First-principles data

With DFT (PBEsol), we obtain for Ti3W2Si2C7 (R3m, No. 160) an energy of formation of 0.08 eV/atom. Calculations on zircon-type lutetium(III) phosphate (I41/amd, No. 141) with LAK yield an energy of formation of -3.34 eV/atom. Measurements on LuPO4 (I41/amd) find a formation enthalpy of -1956 kJ/mol (powder, 298.15 K, oxide-melt solution calorimetry). With OFR2, we obtain for tantalum diarsenide (P6422, No. 181) an energy of formation of -0.10 eV/atom. Calculations on ordered In0.5Al0.25Ga0.25Se (I-42m, No. 121) with r²SCAN+SOC yield an energy of formation of -0.74 eV/atom. With r²SCAN+rVV10, we obtain for molybdenum(III) fluoride (C2/m, No. 12) an energy of formation of -2.48 eV/atom. With PBEsol+SOC, we obtain for MgHfSe3 (R-3) an energy of formation of -1.23 eV/atom. Calculations on CaY2SnO6 (R3, No. 146) with r²SCAN+D3(BJ) yield an energy of formation of -3.19 eV/atom. With r2SCAN meta-GGA, we obtain for Mg2Zn3CdSe6 (P1, No. 1) an energy of formation of -1.03 eV/atom. With BEEF-vdW, we obtain for Bi2Sb4As3Se3 (P-1, No. 2) (remark: doubtful: it includes the strain energy of another functional's geometry) an energy of formation of 0.02 eV/atom. Calculations on TiAuZnSn (Pmmm, No. 47) with optB86b-vdW yield an energy of formation of -0.31 eV/atom. With r2SCAN meta-GGA, we obtain for Li7TaO6 (R3, No. 146) an energy of formation of -2.38 eV/atom. With DFT (PBEsol), we obtain for CdSnTe2 (R-3m, No. 166) an energy of formation of -0.28 eV/atom. Calculations on B4PNSb2 (R3m, No. 160) with HSE06 hybrid DFT yield an energy of formation of 0.48 eV/atom. With SCAN, we obtain for Mg2La2Pd (I4/mmm, No. 139) (remark: doubtful: it includes the strain energy of another functional's geometry) an energy of formation of -0.38 eV/atom. Calculations on BaRhGe3 (I4mm, No. 107) with DFT (PBEsol) yield an energy of formation of -0.63 eV/atom. Calculations on In2YSi2 (I4/mmm, No. 139) with r2SCAN meta-GGA yield an energy of formation of -0.08 eV/atom. With r²SCAN+D3(BJ), we obtain for TiNb3S8 (R3m) an energy of formation of -1.31 eV/atom. Calculations on LiTa2NbO8 (C2, No. 5) with MACE-MPA-0 (machine-learned potential) yield an energy of formation of -2.88 eV/atom. With DFT-LDA, we obtain for YAlSi (P-6m2, No. 187) an energy of formation of -0.68 eV/atom. Calculations on VCo2Zn (Fm-3m, No. 225) with RPA@PBEsol (remark: doubtful: it includes the strain energy of another functional's geometry) yield an energy of formation of -0.14 eV/atom. Calculations on Pb3S2Se (P-3m1, No. 164) with DFT (PBEsol) yield an energy of formation of -0.55 eV/atom. With r2SCAN meta-GGA, we obtain for Al5P4Sb (R3m) an energy of formation of -0.59 eV/atom. With optB88-vdW, we obtain for NbW2B6 (R-3m, No. 166) an energy of formation of -0.27 eV/atom. Calculations on CsRb2TcO4 (I-4, No. 82) with r²SCAN+rVV10 (remark: doubtful: it relaxed to a cell whose proportions differ from the given one's by over 8%) yield an energy of formation of -1.72 eV/atom. With DFT (PBEsol), we obtain for BaAuSnGe2 (I4mm, No. 107) an energy of formation of -0.53 eV/atom. Calculations on ZrMn2Ti3Nb3Au3 (Cmm2, No. 35) with r2SCAN meta-GGA yield an energy of formation of -0.23 eV/atom. With DFT (PBEsol), we obtain for Lu3SeS2 (P-3m1, No. 164) an energy of formation of -1.85 eV/atom. Calculations on Sc2IrCo (Fm-3m, No. 225) with HSE06 hybrid DFT (remark: doubtful: it includes the strain energy of another functional's geometry) yield an energy of formation of -0.92 eV/atom. Calculations on Mg6In2O (P4/mmm, No. 123) with DFT-LDA yield an energy of formation of -0.66 eV/atom. Calculations on Ta2VC (P63/mmc, No. 194) with SCAN+rVV10 (remark: doubtful: it includes the strain energy of another functional's geometry) yield an energy of formation of -0.20 eV/atom. With r2SCAN meta-GGA, we obtain for dimanganese phosphide (I4/mcm, No. 140) an energy of formation of -0.02 eV/atom. With DFT (PBEsol), we obtain for Li3H3P2 (Pm, No. 6) an energy of formation of -0.34 eV/atom.